DFT results

KCuCrN2 in P-4m2
functional: PET-OMat-S (machine-learned potential)
lowest q = 0 optical phonon frequency ν_opt (minus sign if imaginary): 76.33 cm⁻¹

Sr2RuPbO6 in P4/mmm
functional: MACE-MPA-0 (machine-learned potential)
mean atomic volume: 14.3 Å3/atom

TaWMoN3 in R3, (0001)-plane biaxial strain: +4.5%
functional: r2SCAN meta-GGA
mean atomic volume: 11.1 Å3/atom

Ge3PbC4 in P3m1
functional: r2SCAN meta-GGA
DOS near E_F (about ±0.2 eV): 0.480 states/eV per atom

ZrTi4N5 in Immm
functional: GGA-PBEsol
a-axis lattice constant: 3.023 angstrom
lattice constant b: 4.294 angstrom
lattice constant c: 15.16 angstrom
density: 5.952 g/cm3
mean nearest-neighbour (NN) spacing: 2.109 angstrom
shortest bond length from Ti to its first coordination sphere: 2.095 angstrom

ZrWN2 in P4/mmm
functional: GGA-PBEsol
mean atomic volume: 10.8 Å3/atom

HfTi7Si8 in Cm, -0.8% uniaxial strain along [010]
functional: GGA-PBE
DOS near E_F (about ±0.4 eV): 0.404 states/eV per atom

Pt3PdGe2Si2 in Pm
functional: PET-OMat-S (machine-learned potential)
lowest q = 0 optical phonon frequency ν_opt (minus sign if imaginary): 35.13 cm⁻¹

rhombohedral perovskite BiAlO3, -1.2% [0001] uniaxial strain
functional: GLLB-SC
remark: doubtful: the k-points may have missed a band edge, or a crossing of bands
theoretical energy band gap: 5.02 eV

L12 Fe3Al in Pm-3m
functional: GGA-PBEsol
lowest q = 0 optical phonon frequency ν_opt (minus sign if imaginary): 231.8 cm⁻¹

LuYAl2O6 in I-42m, lattice fixed to that of LaYAl2O6
functional: GGA-PBEsol
theoretical energy band gap: 3.63 eV

L12 FePt3
functional: GGA-PBE
remark: not the ground state
lowest q = 0 optical phonon frequency ν_opt (minus sign if imaginary): 103.8 cm⁻¹

ordered GeTe0.5Se0.5, 2D slab, uniaxial ε = +1% along the shortest lattice translation
functional: GGA-PBE
hole conductivity effective mass (directional harmonic mean): 0.247 m_0
energy difference ΔE with respect to the unstrained lattice: 0.429 meV atom⁻¹
uniaxial membrane stress (negative in compression): 0.340 N/m

TiO2-II, -1% [010] uniaxial strain
functional: PET-MAD-S 1.6 (machine-learned potential)
mean atomic volume: 10.2 Å3/atom
measured: unstrained TiO2 (P42/mnm): volume 10.41 Å³/atom (diffraction)

Ga3AlN3P in P3m1
functional: PET-OMAD-S (machine-learned potential)
mean atomic volume: 13.2 Å3/atom

TaVS5 in Pm, at 3 GPa
functional: GGA-PBEsol
a-axis lattice constant: 4.540 angstrom
lattice constant b: 4.009 angstrom
lattice constant c: 7.276 angstrom
density: 4.924 g/cm3
mean nearest-neighbour (NN) spacing: 2.272 angstrom
shortest bond length from S to its first coordination sphere: 2.198 angstrom